Formula; Symmetry; System; Functional; Remark; Result; experiment
Hf2Zr2Se5Te3; Pm; -; r2SCAN; -; average DOS within approximately ±0.4 eV of the Fermi level 0.162 states/eV per atom; -
Li2O; Pn-3m; -; r2SCAN; doubtful: the cell is unstable against strain in DFT; "c11 47.97 GPa; c12 57.35 GPa; c44 34.95 GPa"; -
Sr2HfNbO6; P4/mmm; -; WC; -; average DOS within approximately ±0.2 eV of the Fermi level 0.222 states/eV per atom; -
Hf2TaS2Se4; -; isolated sheet; PBEsol; -; average DOS within approximately ±0.2 eV of the Fermi level 0.306 states/eV per atom; -
Sc2Se2Te; R3m; -; PBE+D3(BJ); without LO-TO splitting; highest optical phonon frequency at Γ 279 1/cm; -
SnGeSi4N8; Pm; -3% uniaxial strain along [001]; HSE06@PBE; -; calculated lowest direct bandgap 4.278 eV; -
Hf4S5Se3; -; isolated sheet; LDA; -; CBM depth below vacuum 5.37 eV; -
AgCaAlAs2; Pmmm; -; r2SCAN; -; average DOS within approximately ±0.2 eV of the Fermi level 0.304 states/eV per atom; -
BaCaHf2O6; Pmm2; -; PBE; -; calculated lowest direct bandgap 3.842 eV; -
ZB InP; -; +1% uniaxial strain parallel to [111]; PET-MAD-S 1.6+D3(BJ) (machine-learned potential); -; V/N 25.5 Å³ per atom; unstrained InP (F-43m): volume = 25.27 Å³/atom (diffraction)
wurtzite CdSe; P63mc; +1% uniaxial strain parallel to [0001]; WC; -; calculated lowest direct bandgap 0.482 eV; unstrained CdSe (hexagonal, P63mc): band gap = 1.7 eV
ZrS2; -; isolated sheet, uniaxial ε = +1.5% along the shortest lattice translation; PBE; -; "E_strained − E_unstrained 1.852 meV/atom; uniaxial stress as force per unit width (positive for tension) 1.041 N/m"; -